Computed values

layered LiTiO2 (R-3m); PBEsol; cell length a 2.876 Å; length of lattice vector c 14.81 Å
BaCaTi2O6 (#25), lead substitutional on calcium, 1/4 substitution; PBE; cell length a 3.885 Å; b 7.777 Å; length of lattice vector c 4.403 Å; average of the 4 shortest interatomic distances from the doping site 2.504 Å; relative change in mean atomic volume 1.222 %
C40 molybdenum disilicide, tantalum substitutional on molybdenum, 1/9 substitution; PBE; cell length a 4.644 Å; length of lattice vector c 6.588 Å; average of the 10 shortest interatomic distances from the doping site 2.652 Å; relative change in mean atomic volume 0.922 %
zinc selenide (#119), with -1% equibiaxial strain applied parallel to (001); PBE; cell length a 4.012 Å; length of lattice vector c 5.787 Å
chalcopyrite cadmium germanium arsenide (#122); r2SCAN; cell length a 5.984 Å; length of lattice vector c 11.30 Å; density ρ 5.494 g/cm^3; average distance from each atom to its closest neighbor 2.498 Å; minimum nearest-neighbour distance 2.447 Å [measured: a = 5.943, c = 11.217 Å (tetragonal), density = 5.6 g/cm³ (chalcopyrite, 298 K, crystalline)]
Ba3SrH6N2Se12 (P-6), P substituting for Se (2-fold site), 1 in 12; r2SCAN; cell length a 8.529 Å; length of lattice vector c 9.059 Å; average distance from the dopant site to its nearest neighbor 1.628 Å; relative change in mean atomic volume -0.043 %
BaSr (#221); PBE; cell length a 4.903 Å
SrMg2N2 (#164); PBE; cell length a 3.639 Å; length of lattice vector c 6.393 Å; density ρ 3.719 g/cm^3; average distance from each atom to its closest neighbor 2.293 Å; minimum nearest-neighbour distance 2.177 Å [measured: a = 3.622, c = 6.359 Å]
SnSiGe2 (#115); LDA; cell length a 4.076 Å; length of lattice vector c 5.784 Å
iridium oxide (#205), phosphorus substitutional on oxygen, with 6.25% phosphorus; r2SCAN; cell length a 4.966 Å; average of the 3 shortest interatomic distances from the doping site 2.047 Å; relative change in mean atomic volume 3.749 %
FeCo5 (#187); PBEsol; cell length a 2.458 Å; length of lattice vector c 12.06 Å
HfTiSe2Te2 (#156), arsenic substitutional on selenium (next to 3 Hf), with 12.5% arsenic; PBE+D3(BJ); cell length a 3.678 Å; length of lattice vector c 12.51 Å; average of the 3 shortest interatomic distances from the doping site 2.617 Å; relative change in mean atomic volume -1.053 %
PtNiSi2 (#26); PBEsol; cell length a 3.449 Å; b 5.780 Å; length of lattice vector c 5.346 Å
MoSeTe (#6); PBE+D3(BJ); cell length a 6.131 Å; b 3.357 Å; length of lattice vector c 12.90 Å; density ρ 7.577 g/cm^3; average distance from each atom to its closest neighbor 2.601 Å; angle between the a and c axes of the conventional cell 92.56 °
aluminum monosulfide, tin substitutional on aluminum in a sheet, 1/18 substitution; r2SCAN; cell length a 3.573 Å; thickness d from the bottommost to the topmost atom 4.800 Å; average of the 4 shortest interatomic distances from the doping site 2.558 Å; ΔA_atom/A_atom -0.255 %
tetragonal lead titanate (#99), nitrogen substitutional on oxygen (1-fold site), with 8.33% nitrogen; PBE; cell length a 3.824 Å; length of lattice vector c 4.758 Å; average distance from the dopant site to its nearest neighbor 1.830 Å; relative change in mean atomic volume -1.188 %
vanadium dioxide, (100)-oriented film, thickness ≈ 11 Å; LDA; cell length a 2.722 Å; b 4.533 Å; average distance from each atom to its closest neighbor 1.827 Å; thickness d from the bottommost to the topmost atom 11.03 Å
ramsdellite MnO2 (Pnma); LDA (remark: not the ground state); cell length a 8.824 Å; b 2.807 Å; length of lattice vector c 4.569 Å; density ρ 5.103 g/cm^3; average distance from each atom to its closest neighbor 1.862 Å; minimum nearest-neighbour distance 1.857 Å [measured: a = 9.264, b = 2.859, c = 4.513 Å (diffraction, on the paper's own axes), density = 4.83 g/cm³ (ramsdellite, measured specific gravity)]
HfZrTi2N4 (I-4m2); PBE; cell length a 4.434 Å; length of lattice vector c 8.843 Å
GaAl5P6 (#21), silicon substitutional on aluminum (site 3 of 3), with 10% silicon; PBE; cell length a 5.512 Å; b 16.27 Å; length of lattice vector c 5.512 Å; average of the 4 shortest interatomic distances from the doping site 2.309 Å; relative change in mean atomic volume -1.236 %
BaZrO2 (R3m); PBE; cell length a 3.738 Å; length of lattice vector c 20.72 Å; density ρ 5.178 g/cm^3; average distance from each atom to its closest neighbor 2.181 Å; minimum nearest-neighbour distance 1.979 Å
titanium aluminum carbide 312 (#194); r2SCAN; cell length a 3.069 Å; length of lattice vector c 18.63 Å [measured: a = 3.07, c = 18.57 Å (MAX phase)]
ε-Ti2N (P42/mnm); PBEsol; cell length a 4.904 Å; length of lattice vector c 3.004 Å [measured: a = 4.94, c = 3.03 Å (ε, tetragonal)]
strontium nitride iodide (#166), carbon substitutional on nitrogen, 1/7 substitution; PBEsol; cell length a 3.995 Å; length of lattice vector c 23.04 Å; average of the 6 shortest interatomic distances from the doping site 2.726 Å; relative change in mean atomic volume 1.383 %